When ordered Ge1.5Si1.5N4 (P-6) is calculated with PBE, the elastic modulus C44 is 81.38 GPa.

When a neutral Hg-on-Cd antisite (site 2 of 3) in Cd3HgTe4 (Pm) (32-atom cell, from the pure elements) is calculated with PBEsol, the energy of formation is 0.49 eV.

When a (100)-oriented ordered Hg0.5Zn0.5F2 surface (Cmmm) (14.0-Å-thick slab) is calculated with LDA, the calculated band gap E_g is 1.26 eV.

When neutral V_{Al} in AlN (aluminum nitride) (I4/mmm) ((001) biaxial strain ε = -2%, 32-atom cell, N-rich limit) is calculated with PBE, the energy of formation is 5.07 eV.

When the (110) surface of TiFe (Pm-3m) (10.3 Å film) is calculated with PBEsol (remark: doubtful), the work function φ is 4.56 eV.

We ran PBE on ordered K0.5Na0.5NbO3 (R3) and found that its mixing enthalpy with respect to R-3 NaNbO3 and R-3 KNbO3 is 14.16 meV atom⁻¹.

We ran PBE on neutral V_{Al} (site 4 of 5) in GaAl5N6 (gallium aluminum nitride) (Cm) (simulation box of 36 atoms) and found that its average displacement of first-nearest-neighbor atoms away from the defect site is 0.210 Å and its maximum host-atom displacement is 0.223 Å.

We ran PBE on the (010) surface of Ti3CoPd2Ge3 (Amm2) (11.5 Å film) and found that its work function φ is 3.89 eV.

When a (100) film of ZrTiSi2 (about 7 Å thick (on the ordered crystal's own axes), with W for the outermost Ti) is calculated with PBEsol, the mean nearest-neighbour (NN) spacing is 2.487 Å, the thickness d from the bottommost to the topmost atom is 5.798 Å and the substituent–host NN distance in the slab is 2.419 Å.

When Sn_{Lu} in LaY2LuO6 (lanthanum yttrium lutetium oxide) (P3m1) (1 out of 4) is calculated with PBEsol, the lattice parameter along the a axis is 3.699 Å, the c lattice constant is 11.67 Å, the avg. dopant–NN distance (7 neighbors) is 2.412 Å and the per-atom volume change ΔV/V_0 is 0.613 %.

When AlScGa4In2O12 (P1) is calculated with r2SCAN (remark: doubtful: it includes the strain energy of another functional's geometry), the mixing enthalpy with respect to Cm InGa2AlO6 and Cm InGa2ScO6 is 6.117 meV atom⁻¹.

We ran PBE on a nanosheet of ordered Cd0.5Zn0.5Cl2 and found that its ionization potential (IP) is 7.88 eV.

We ran PBE0 on neutral V_{O} in ScAlO3 (scandium aluminate) (R3c) (simulation box of 70 atoms) and found that its calculated energy of the lowest unoccupied state relative to the highest occupied state is 3.913 eV.

When VMo3Co4Si4 (vanadium molybdenum cobalt silicide) (P-43m) is calculated with PET-OMat-S (machine-learned potential), the average volume per atom is 14.0 Å^3/atom.

We ran GFN1-xTB (tight binding) on InGaAlAs3 (P3m1) and found that its elastic modulus C44 is 12.52 GPa, its ν (Hill average) is 0.368 and its empirical-model Hv is 2.649 GPa.

When a (010)-oriented α-HAlO2 surface (7.1-Å-thick slab) is calculated with PBEsol, the calculated band gap E_g is 3.92 eV.

When the (111) surface of fluorite CdF2 (Fm-3m) (12.7 Å film) is calculated with HSE06@PBE, the calculated lowest direct band-gap energy E_dir is 5.331 eV. Experiment gives bulk CdF2 (Fm-3m) a smallest direct gap of 8.4 eV.

We ran PBEsol on Si_{In} in ScZnInO4 (scandium zinc indium oxide) (R3m) (1 out of 4) (remark: doubtful) and found that its substitutional energy is -0.46 eV.

When a nanosheet of NbSSe (Pm) (1L) is calculated with PBE+D3(BJ), the mean nearest-neighbour (NN) spacing is 2.508 Å, the thickness d from the bottommost to the topmost atom is 3.351 Å, the lattice parameter along the a axis is 3.372 Å and the unit-cell edge length b is 5.862 Å.

We ran PBEsol on the (100) surface of low cristobalite (silicon dioxide) (7.6-Å-thick slab) and found that its electron affinity (EA) is 2.42 eV. When SiO2 (amorphous) is measured, the electron affinity is 0.9 eV (298 K).

When a (11-20)-oriented ordered Hg0.5Zn0.5Te surface (R3m) (11.3-Å-thick slab) is calculated with HSE06, the ionization potential (IP) is 5.54 eV.

We ran WC on Ti2SnZrPb2Sr2O12 (I4mm) (remark: doubtful) and found that its electron effective mass m* is 0.72 mₑ.

When a (110)-oriented zincblende Si0.5Ge0.5 surface (F-43m) (slab thickness 13.9 Å, H-passivated) is calculated with LDA, the calculated lowest direct band-gap energy E_dir is 0.788 eV.

We ran PET-OMat-S (machine-learned potential) on a (10-10)-oriented Al2Ti4CN surface (P-3m1) (7.8-Å-thick slab) and found that its surface energy per unit area is 2.37 J m⁻².

We ran PBEsol on Co2NbSbS2 (Pmn2_1) and found that its lattice parameter along the a axis is 3.625 Å, its unit-cell edge length b is 9.299 Å, its c lattice constant is 5.658 Å, its density is 6.907 g/cc, its mean nearest-neighbour (NN) spacing is 2.309 Å and its shortest nearest-neighbor distance is 2.264 Å.

When B1 aluminum arsenide is calculated with rSCAN, the density of states at the Fermi energy is 0.361 states/eV per atom and the mean Fermi velocity ⟨v_F⟩ is 7.315 10⁵ m/s.

We ran HSE06@PBE on a sheet of 4H-SnS2 (P63mc) (2 layers) and found that its ionization potential (IP) is 7.27 eV. Measurements on SnS2 (P-3m1) find an ionisation energy of 6.54 eV.

We ran WC on the (11-20) surface of CuPt-ordered AlGaAs2 (R3m) (12.2 Å film) and found that its electron affinity (EA) is 4.09 eV.

When a (110)-oriented MoSi2-type AlAu2 surface (I4/mmm) (7.0-Å-thick slab) is calculated with PBE, the work function φ is 4.72 eV.

When CoTiO3 (cobalt(II) titanate) (R-3) is calculated with PET-OMat-S (machine-learned potential), the average volume per atom is 10.5 Å^3/atom. In experiments on it, the volume is 10.27 Å³/atom (diffraction).

We ran r2SCAN on a (001)-oriented TiSiGe surface (P2/c) (12.0-Å-thick slab) and found that its N(E) within ~0.2 eV of E_F is 0.530 states/eV per atom.

When a neutral Ta-on-Y antisite in YTaO4 (P21) (24-atom cell, from the pure elements) is calculated with PBE, the energy of formation is 4.57 eV.